At the HSE06 level, Mg4HfSiO8 in P3m1 shows a strong-absorption edge at α = 10 × 10⁴ cm⁻¹ of 7.449 eV, a spectral reflectance at 589 nm of 6.579 %, an index of refraction at 589 nm of 1.690, an absorption index k at 589 nm of 0.000, an index of refraction at 193 nm of 1.957 and an absorption index k at 193 nm of 0.043.
At the PBEsol level, Ru₃Ni₂Cu in P4mm, tetragonal shows a density of states within about 0.2 eV of the Fermi energy of 1.211 states/eV per atom.
At the HSE06 level, Mg₂HgZn₂S₅ in I4̄m2, tetragonal (remark: doubtful: it includes the strain energy of another functional's geometry) shows a formation enthalpy of -1.03 eV/atom.
According to LDA, CO₂ in P4₂/mnm, tetragonal (at 1 GPa) (remark: without LO-TO splitting) has a highest optical phonon frequency at Γ of 2442 cm-1. In the lab, CO2 (alpha-CO2 (cubic), Pa-3) shows a highest zone-centre phonon of 2344 cm⁻¹ (film, 65 K, infrared transmission spectroscopy).